DFT-PBE predicts that the yttrium aluminum oxide YAl3O6 in C2/m, #12 has an effective mass of electrons of 0.39 m₀.
DFT-PBEsol predicts that a sheet of MoReSe4 (-0.8% uniaxial strain in its plane, at right angles to a shortest lattice vector) has an electronic density of states near the Fermi level (within about 0.2 eV) of 0.477 states/eV per atom.
PET-OMAD-S (machine-learned potential) predicts that chalcopyrite CuGaTe2 has an elastic stiffness coefficient c44 of 30.81 GPa, a ν (Hill average) of 0.315, a polycrystalline longitudinal sound velocity of 3.724 km s⁻¹, a shear sound speed (polycrystalline) of 1.935 km s⁻¹ and a Debye temperature from elastic wave velocities of 215.1 K. When it is measured, the longitudinal speed of sound is 3.817 km/s, the transverse speed of sound is 2.115 km/s (polycrystal, ultrasonic pulse-echo) and the Debye temperature is 229 K (from elastic constants, from speeds of sound).
DFT-PBE predicts that LaAgOSe in P3m1, #156 has a cell volume per atom of 23.9 A^3/atom.